First-principles data

AlAs(1 1 0) surface, 6.0 Å film by vdW-DF → calculated lowest direct bandgap 0.865 eV [measured: bulk AlAs (F-43m): smallest direct gap = 3.0 eV (300 K)]
alpha-quartz SiO₂(0001) surface, 7.4 Å film by LAK → calculated lowest direct bandgap 4.095 eV [measured: bulk SiO2 (P42/mnm): optical gap = 8.75 eV (single crystal, 290 K, optical absorption threshold)]
SnPtS₄ [P2/m], sheet, 2 layers by PBE0@PBE → calculated lowest direct bandgap 2.856 eV
3C-SiC by HSE06 → calculated lowest direct bandgap 5.729 eV [measured: smallest direct gap = 6.0 eV (3C, 298 K)]
ScAlN2 [P4/mmm] by HSEsol → calculated lowest direct bandgap 1.730 eV
Ga₂AlP₂As(112̄0) surface [P3m1], 5.9 Å film by PBEsol+D3 → calculated lowest direct bandgap 0.541 eV
MgScGaO₄(112̄0) surface [R3m], 4.9 Å film by HSE06 → calculated lowest direct bandgap 4.533 eV
wurtzite ZnSe [P63mc], (10-10) surface, 10.5 Å film by GLLB-SC → calculated lowest direct bandgap 3.003 eV [measured: bulk ZnSe (wurtzite, P63mc): band gap = 2.8 eV (0 K, direct)]